At the PBE level, β-Ge3N4 [P63/m] ((0001) biaxial strain, ε = +1%) shows a volume per atom of 13.1 Å3/atom.

According to PBEsol, SnCN2H5Cl3 [Amm2] has a theoretical density of 2.366 g cm⁻³, a mean nearest-neighbour distance of 1.547 angstrom, a lattice parameter a of 5.950 angstrom, a b lattice parameter of 8.288 angstrom, a cell parameter along the c axis of 7.689 angstrom and a Cl-site bond distance averaged over the first neighbor shell of 2.804 angstrom.

At the r2SCAN level, trigonal Ca5ZnO6 [P-3m1] shows an electron effective mass of 0.67 m_e.

According to TPSS, orthorhombic Cr2PAs [Pmn21] (remark: doubtful: it includes the strain energy of another functional's geometry) has an E_f of -0.31 eV atom⁻¹.

At the rev-vdW-DF2 level, a nanosheet of Pb2SSe (remark: doubtful: the k-points may have missed a band edge, or a crossing of bands) shows an electron affinity χ of 3.65 eV.

At the PBE level, monoclinic GaAl2As2P [Cm] (+3.6% uniaxial strain parallel to [100]) shows a longest As–X distance (X = first-shell neighbor) of 2.542 angstrom and a mean strain normal to the load axis of -0.675 %.

At the revPBE level, cubic FeCoPt2 [Fm-3m] (remark: not the ground state) shows a density of states N(E) averaged over approximately E_F ± 0.2 eV of 1.376 states/eV per atom, an average Fermi velocity of 2.612 10⁵ m/s, a spin polarization around the Fermi energy of -82.37 % and a largest atomic spin magnetic moment of 3.219 Bohr magnetons.

According to HSE06, cubic GaAl3N4 [P-43m] has a calculated band gap of 4.64 eV. In experiments on Al0.75Ga0.25N (alloy, wurtzite, P63mc), the band gap is 5.25 eV (film, 300 K, deep-UV photoluminescence).

According to PBEsol, rhombohedral AuNiSeTe [R3m] (under 12 GPa) has an average Fermi velocity of 6.539 10⁵ m/s.

At the PBE level, IrPd3Si4 [Pm] shows a volume per atom of 14.9 Å3/atom.

According to HSE06@PBE, trigonal Sn4S7Se [P3m1] has a calculated band gap of 1.42 eV.

According to MACE-MPA-0 (machine-learned potential), klockmannite CuSe [P63/mmc] has a volume per atom of 20.6 Å3/atom. In the lab, it shows a volume of 19.31 Å³/atom (diffraction).

According to GFN1-xTB (tight binding), NbW3S5Se3 [Pm] (+1.5% biaxial strain in the (001) plane) has a calculated band gap of 0.00 eV.

At the r2SCAN level, PtCoO2 delafossite (-3% uniaxial strain parallel to [11-20]) (remark: doubtful) shows a strain energy E_s of 9.398 meV/atom.

According to B3LYP, trigonal Al2NP [P3m1] has a calculated band gap of 0.94 eV.

At the HSE06@PBE level, monoclinic HfSSe [C2/m] (applied [010]–[001] shear of +1.5%) shows a calculated smallest valence-to-conduction band gap at the same k-point of 1.228 eV.

At the HSEsol level, a nanosheet of BiScSeTe2 (+2.4% uniaxial strain along the shortest lattice vector) shows a calculated smallest valence-to-conduction band gap at the same k-point of 1.449 eV.

At the r2SCAN level, tetragonal Ba2HgH6 [I4/mmm] shows an E_f of -0.35 eV atom⁻¹.

According to PBE, tetragonal TiCo2Ta [P4/mmm] (remark: not the ground state) has a density of states N(E) averaged over approximately E_F ± 0.2 eV of 1.156 states/eV per atom, an average Fermi velocity of 2.765 10⁵ m/s, a spin polarization around the Fermi energy of 21.67 % and a largest atomic spin magnetic moment of 1.019 Bohr magnetons.

At the vdW-DF-cx level, TaMoSe4 [P-6m2] shows a density of states N(E) averaged over approximately E_F ± 0.2 eV of 0.427 states/eV per atom.

According to PBE, VO2(B) [C2/m] (+1.6% biaxial strain in the (001) plane) has a density of states N(E) averaged over approximately E_F ± 0.4 eV of 0.427 states/eV per atom, a spin polarization around the Fermi energy of 93.64 %, a largest atomic spin magnetic moment of 0.844 Bohr magnetons, a strain energy E_s of 5.551 meV/atom and a mean in-plane stress σ_∥ (positive = tensile) of 4.681 GPa.

According to PBEsol, orthorhombic Li3TaO4 [Pmn21] (+0.5% uniaxial strain parallel to [001]) has a strain energy E_s of 0.028 meV/atom and a longitudinal stress in uniaxial tension (+) or compression (−) of 0.109 GPa.

According to SevenNet-l3i5 (machine-learned potential), NaCl-type GdN (under 8 GPa) (remark: without LO-TO splitting) has a highest-frequency Γ mode without LO–TO splitting of 244 1/cm.

At the PBEsol level, ZrV2 [I4/mmm] (on the lattice of ZrTa2) shows a calculated band gap of 0.00 eV. In experiments on unstrained ZrV2 (Fd-3m), the band gap is 0 eV (a metal, no gap).